First-principles data

When monoclinic In2Si2O7 (indium disilicate) (C2/m) (-1.2% uniaxial strain along [100]) is calculated with PET-OMat-S (machine-learned potential), the volume per atom is 12 Å³/atom. Experimentally, unstrained In2Si2O7 (C2/m) has a volume of 11.89 Å³/atom (300 K, diffraction).
We ran DFT-PBE on an ultrathin sheet of NbS2 (niobium disulfide) (+1% biaxial strain in its plane) and found that its work function is 6.2 eV.
We ran r2SCAN+rVV10 on delafossite AuAlO2 (R-3m) and found that its E_f is -2.2 eV per atom.
We ran DFT-PBE on trigonal manganese tungsten antimonide MnWSb2 (P-3m1) (at 1.5 GPa) and found that its volume per atom is 21 Å³/atom.
When tetragonal Ag-Cu-Zn compound AgCuZn2 (P4/mmm) is calculated with DFT-PBE, the unit-cell parameter a is 3.015 Å, the cell length c is 6.427 Å, the density ρ is 8.588 g/cm³, the mean NN distance is 2.621 Å, the shortest Zn–neighbor distance in the first coordination shell is 2.569 Å and the distance from Zn to its farthest first-shell neighbor is 3.015 Å.
When rhombohedral ordered Ga0.5Al0.5N (R-3m) (+2% biaxial strain in the (0001) plane) is calculated with PET-MAD-S 1.6 (machine-learned potential), the volume per atom is 9 Å³/atom.
We ran WC on rhombohedral manganese titanium lead oxide MnTi2PbO6 (R3) (remark: doubtful: it includes the strain energy of another functional's geometry) and found that its E_f is -2.4 eV per atom.
When ferroelectric sodium nitrite (-3.6% biaxial strain in the (100) plane) is calculated with DFT-PBEsol, the total energy per atom referenced to zero strain is 8.202 meV atom⁻¹ and the average of the two in-plane principal stresses (tension taken as positive) is -2.557 GPa.